We ran PW91 on monoclinic Al2AsP [Cm, #8] (at 6 GPa) (remark: doubtful) and found that its mean electron effective mass is 0.31 electron masses.
We ran PBEsol on Al6N5P [P3m1] and found that its density of states within about 0.4 eV of the Fermi level is 0.078 states/eV per atom.
When LaRu2BiO6 [R32] is calculated with WC, the net magnetic moment is 0.19 μB per atom.
We ran PBE on rhombohedral MgO2Zn [R3m, #160] (at 2 GPa) and found that its hole mass (harmonic mean over directions) is 0.763 m_e.
When tetragonal STe5Zn6 [P-4m2, #115] is calculated with Stillinger-Weber (force field), the bulk modulus is 62 GPa.
We ran PBEsol on Au2Zn [Fd-3m] and found that its calculated band gap is 0.00 eV.
When zinc-blende indium monoarsenide [F-43m, #216] (+2% uniaxial strain along [111]) is calculated with PBEsol, the volume is 28.5 Å³ per atom. Experiment gives unstrained InAs (F-43m) a volume of 27.79 Å³/atom (diffraction).
We ran MACE-MPA-0 (machine-learned potential) on hexagonal HfMgSi [P63/mmc, #194] and found that its shear modulus (Hill average) is 61.67 GPa, its Young's modulus (Hill average) is 155.7 GPa, its elastic constant C11 is 172.4 GPa, its elastic constant C12 is 72.83 GPa, its elastic constant C13 is 81.85 GPa and its elastic constant C33 is 162.8 GPa.
We ran MACE-MPA-0 (machine-learned potential) on orthorhombic Br2HKMg [Pmmm, #47] and found that its shear modulus (Hill average) is 17.59 GPa, its Young's modulus (Hill average) is 43.42 GPa, its Poisson's ratio (Hill average) is 0.234, its longitudinal speed of sound in a polycrystal is 4.034 km/s, its transverse speed of sound in a polycrystal is 2.377 km/s and its elastic Debye temperature is 272.2 K.
We ran PBEsol on orthorhombic Li4O8SeTe [Amm2, #38] (-3% biaxial strain in the (001) plane) and found that its volume is 11.1 Å³ per atom.
When In3AsSb2 [Imm2] (+1.5% uniaxial strain along [100]) is calculated with MACE-MPA-0 (machine-learned potential), the energy relative to the unstrained cell is 1.174 meV/atom and the uniaxial stress, positive in tension is 0.731 GPa.
We ran LDA on tetragonal BaCdFP [P4/nmm, #129] and found that its lattice constant a is 4.253 Å, its lattice constant c is 9.213 Å, its density is 5.973 g/cm³, its mean distance to the nearest neighbour is 2.624 Å, its shortest distance from Cd to its first shell of neighbours is 2.663 Å and its longest distance from Cd to its first shell of neighbours is 3.007 Å. When it is measured, a = 4.33 Å (powder).
When monoclinic NbO5Ta [P2/m, #10] (+1.5% shear strain between [001] and [010]) is calculated with HSE06@PBE, the calculated smallest direct gap is 3.838 eV.
When Nb3VC4 [Pm-3m] is calculated with SevenNet-0 (machine-learned potential), the lowest optical phonon at the zone centre (negative if imaginary) is 70.77 cm⁻¹.
When Tl2SiF6 [Fm-3m] (-3% biaxial strain in the (111) plane, other dimensions held) is calculated with PBEsol (remark: without LO-TO splitting), the highest zone-center phonon frequency is 707 cm⁻¹. In experiments on unstrained Tl2SiF6 (Fm-3m), the highest zone-centre phonon is 690 cm⁻¹ (powder, ATR infrared spectroscopy).
When Hf3Ni2Si3 [Cmcm] is calculated with r2SCAN, the volume is 15.0 Å³ per atom. As measured, it has a volume of 15.35 Å³/atom (diffraction).